- Bi(TeO3)I (P21/c): HSE06 computed bandgap energy 3.32 eV
- defect chalcopyrite cadmium aluminum sulfide: DD-r²SCANH with spin-orbit coupling computed bandgap energy 4.74 eV [experiment: optical gap 3.94 eV (assuming a direct transition, at 85 K, from optical transmittance and reflectance, on a single crystal)]
- GeSeS (P21/c): HSE06 computed bandgap energy 2.86 eV
- Sm3LaO6 (Cm): HSE06 (remark: 4f levels left out) computed bandgap energy 5.17 eV
- InZn2AgS4 (I-4): DD-r²SCANH with spin-orbit coupling computed bandgap energy 2.49 eV [experiment: Ag0.5In0.5ZnS2 (alloy): optical gap 1.95 eV (solid solution of ZnS and AgInS2)]
- SrSi6N8 (Imm2): r2SCAN computed bandgap energy 3.71 eV [experiment: band gap 3.6 eV (powder, diffuse reflectance edge)]
- Cu8In7RhSe8S8 (C2): r²SCANh computed bandgap energy 0.00 eV
- TbTeBr (Pmmn): HSE06 (remark: 4f levels left out) computed bandgap energy 1.89 eV
- Ba2SrO3 (Immm): r²SCAN0 computed bandgap energy 4.49 eV
- Ga35CoN36 (P3m1): HSE06 computed bandgap energy 2.47 eV
- tribasic magnesium phosphate-III: HSE06 computed bandgap energy 7.06 eV
- ordered Ba0.5Sr0.5TiO3 (I4mm): HSE06 computed bandgap energy 3.38 eV [experiment: Ba0.5Sr0.5TiO3 (alloy, Pm-3m): optical gap 3.05 eV (film, spin-coated at 5500 rpm on Si(100), annealed 850 C, reflectance Tauc plot)]
- BiScO3 (R3c): G0W0 with spin-orbit coupling computed bandgap energy 4.23 eV
- Bi14Te13S8 (R3): HSE06 computed bandgap energy 0.79 eV
- SnCs2As2 (Ibam): HSE06 computed bandgap energy 1.68 eV
- yttrium(III) selenate (Pbcn): HSE06 computed bandgap energy 6.34 eV